{"formula": "MgCdZn2O4", "sg": "Amm2", "case": "(010) surface, 4.0 Å film", "xc": "PBE", "work function [eV]": 5.60}
{"formula": "TiVMnFe", "sg": "P4mm", "case": "(110) surface, 6.1-Å-thick slab", "xc": "AM05", "remark": "doubtful", "work function [eV]": 4.19}
{"formula": "WMoO4", "sg": "Cmmm", "case": "(100) surface, 7.0 Å film", "xc": "PW91", "work function [eV]": 5.55}
{"formula": "Hf₂ZrCN", "sg": "R3m", "case": "(11-20) surface, 9.7-Å-thick slab", "xc": "PBEsol", "work function [eV]": 3.46}
{"formula": "2H-TaS₂", "sg": "P6₃/mmc", "case": "sheet, 2 layers thick", "measured": "TaS2 (P63/mmc): work function = 5.6 eV", "xc": "r²SCAN", "work function [eV]": 6.08}
{"formula": "Pt₂GeSi", "sg": "P2₁/m", "case": "(010) surface, 3.6-Å-thick slab", "xc": "PBEsol", "work function [eV]": 4.89}
{"formula": "Ta2Sn4S10TeSe", "case": "sheet", "xc": "PBEsol", "remark": "doubtful", "work function [eV]": 5.56}
{"formula": "NiCuAl", "sg": "P3m1", "case": "(11-20) surface, 5.3-Å-thick slab", "xc": "PBEsol", "work function [eV]": 4.30}
{"formula": "tetragonal YC₂", "sg": "I4/mmm", "case": "(100) surface, 9.1-Å-thick slab", "xc": "r²SCAN", "work function [eV]": 3.06}
{"formula": "MnFeCo", "sg": "Fmm2", "case": "(100) surface, 6.8-Å-thick slab", "xc": "PBEsol", "work function [eV]": 4.06}
{"formula": "RuNiGe₂", "sg": "P2₁", "case": "(100) surface, 14.3-Å-thick slab", "xc": "PBE", "work function [eV]": 4.40}
{"formula": "SnGeSb₄Se₈", "sg": "Cm", "case": "sheet, 2 layers thick", "xc": "PBE+D3(BJ)", "remark": "doubtful", "work function [eV]": 4.48}